Computed values

In experiments on WS2 (P63/mmc), the smallest direct gap is 1.97 eV (roughly, as the A exciton's energy, at an unstated temperature, by spectroscopic ellipsometry, on exfoliated multilayer flakes). According to HLE17, 2H-WS2 [P6_3/mmc] (+2.4% shear strain between [0001] and [11-20]) has a calculated direct gap Eg,dir of 1.702 eV.
At the MACE-MPA-0 (machine-learned potential) level, Hg2GeTe4 [I-42m] shows a frequency of the lowest Γ-point optical mode (negative values denote imaginary frequencies) of 34.86 1/cm.
At the DFT-PBEsol level, Sr3Zn2P4 [C2/m] (remark: without LO-TO splitting) shows an ω_max(Γ) of 417 1/cm.
According to optB86b-vdW, NbCoSi2 [P4/nmm] (remark: doubtful: it includes the strain energy of another functional's geometry) has a ΔEf of -0.5 eV atom⁻¹.
At the DFT-PBEsol level, Fr2PIBr4 [I4mm] shows a CBM effective mass of 0.80 mₑ.
At the r²SCAN+D3(BJ) level, LaH2Br [R-3m] shows a calculated direct gap Eg,dir of 3.174 eV.
At the hybrid DFT (HSE06) level, Ni4CuAgAl2 [Cmmm] shows a vL (polycrystal) of 5.625 km s⁻¹, a polycrystalline transverse sound velocity of 2.839 km s⁻¹ and a θD from the mean sound velocity of 412.8 K.
According to DFT-PBEsol, SrBi2O6 [P-31m] has a calculated direct gap Eg,dir of 1.517 eV.
According to DFT (r2SCAN), CaWO4 [I4_1/a] (+1.5% biaxial strain in the (001) plane, other dimensions held) has a mean nearest-neighbor separation of 1.901 Å, a minimum first-shell distance around O of 1.791 Å and a longest O–neighbour distance in the first coordination sphere of 1.791 Å.
According to MACE-MPA-0 (machine-learned potential), MoPd3 [I4/mmm] has a C44 of 129.2 GPa, a Poisson's ratio from the Hill-averaged bulk and shear moduli of 0.305, a vL (polycrystal) of 5.358 km s⁻¹, a polycrystalline transverse sound velocity of 2.835 km s⁻¹ and a θD from the mean sound velocity of 380.2 K.
According to DFT-PBEsol, YIrZn [Cmcm] has a vL (polycrystal) of 4.365 km s⁻¹, a polycrystalline transverse sound velocity of 2.226 km s⁻¹ and a θD from the mean sound velocity of 281.3 K.
According to WC, Ta2IrPtCu2Al2 [P-4m2] has a near-Fermi-level density of states (DOS, window half-width ≈ 0.2 eV) of 0.394 states/eV per atom.
At the optB88-vdW level, YIn [Cmcm] (remark: doubtful: it includes the strain energy of another functional's geometry) shows a ΔEf of -0.5 eV atom⁻¹.
According to DFT (r2SCAN), BeCdSn2Bi4 [I-4] has an average volume per atom of 34 Å³ per atom.
At the GAM level, Sr2P [I4_1/amd] shows a calculated band gap Eg of 0.0 eV.
At the DFT (r2SCAN) level, Sc2ZnAl [P4/mmm] (+2% biaxial strain in the (110) plane) shows a frequency of the lowest Γ-point optical mode (negative values denote imaginary frequencies) of 146.1 1/cm.
Experiment gives TiAl3 (I4/mmm) a formation enthalpy of -145.2 kJ/mol (from fcc Al and alpha-Ti). According to PET-MAD-S 1.6 (machine-learned potential), D022 TiAl3 has a ΔEf of -0.4 eV atom⁻¹.
According to PBEsol+DMFT, Ni2S [Cmcm] has a long-time d-shell moment in the paramagnet (maximum over sites) of 0.148 μB, a largest instantaneous d-shell magnetic moment of 1.045 μB and a quasiparticle mass enhancement 1/Z of 1.531.
According to DFT-PBEsol, Sr2AsCl [R-3m] has a CBM effective mass of 0.42 mₑ.
At the hybrid DFT (HSE06) level, Mo3Ge4Si2 [C222] shows a calculated direct gap Eg,dir of 0.797 eV and a hole effective mass (harmonic mean over directions) of 0.470 mₑ.
At the TASK level, Ga3AlBAs5 [Imm2] shows a hole effective mass (harmonic mean over directions) of 0.192 mₑ.
According to PET-MAD-S 1.6 (machine-learned potential), Ti4GaSn [P-6m2] has a frequency of the lowest Γ-point optical mode (negative values denote imaginary frequencies) of 75.04 1/cm.
According to DFT (r2SCAN), 2H-ZnS (+2.25% shear strain between [0001] and [11-20]) has an energy relative to the unstrained structure of 0.887 meV/atom and a shearing stress (τ) of 0.655 GPa.
According to DFT (r2SCAN), HfZr5Rh4Cu2 [I4mm] (+4.5% biaxial strain in the (110) plane) has a lattice constant a of 4.624 Å, a c-axis lattice parameter of 20.10 Å, a mass per unit volume of 9.124 g/cc, a mean nearest-neighbor separation of 2.831 Å, a minimum first-shell distance around Cu of 2.802 Å and a longest Cu–neighbour distance in the first coordination sphere of 3.466 Å.